DFT results

Formula & Space group & lab value & Functional & Remark & Result \\
\hline
CoYC & #131 & - & r²SCAN & - & density 5.79 g/cm³; energy above competing phases -43 meV/atom; cohesive energy 5.86 eV/atom; states at Fermi level 0.24 per eV per atom \\
Ni3Rb2Te4 & #69 & - & PBE & - & energy of formation -0.45 eV per atom \\
MoTi4GeB2 & #140 & - & r²SCAN & - & calculated band gap 0.00 eV \\
AlKSeCl2 & #46 & - & r²SCAN & - & energy of formation -1.72 eV per atom \\
Eu2PCl & #166 & - & PBE & - & energy of formation -1.73 eV per atom \\
CeHfGeH & P4/nmm & - & PBE & - & volume 18.1 Å³ per atom \\
AlCu2Ni2Ce & #65 & - & r²SCAN & - & density 7.66 g/cm³; energy above competing phases 22 meV/atom; cohesive energy 4.46 eV/atom; states at Fermi level 0.94 per eV per atom \\
NaK3S2 & #72 & - & DD-r2SCANH & - & calculated band gap 4.77 eV \\
VCrOF5 & #4 & - & PBE & - & net moment 0.00 μB per atom \\
Ta3B2 & #127 & - & PBE & - & bulk modulus 262 GPa \\
Bi3Tm2Tl5Te10 & #12 & - & r2SCAN+rVV10 & 4f moments left out & net moment 0.00 μB per atom \\
CsCrP & P21/m & - & r2SCAN+rVV10 & - & density 3.35 g/cm³; energy above competing phases 76 meV/atom; cohesive energy 3.09 eV/atom; states at Fermi level 0.30 per eV per atom \\
Tl3AsS4 & #217 & Tl3AsS4 (Pnma): volume = 27.39 Å³/atom (diffraction) & r2SCAN+rVV10 & - & volume 27.3 Å³ per atom \\
MnAg2O2 & #166 & - & r2SCAN+rVV10 & - & largest atomic moment 2.97 μB; magnetisation 0.00 T; size of the spin polarisation at Fermi level 0.0 %; lead of parallel spins over the best other order -53 meV per magnetic atom \\
InTlF2 & #11 & - & r2SCAN+rVV10 & - & density 7.42 g/cm³; cohesive energy 3.59 eV/atom \\
VCoBa3LiO8 & #156 & - & r²SCAN & - & largest atomic moment 2.89 μB; magnetisation 0.00 T; lead of parallel spins over the best other order -20 meV per magnetic atom \\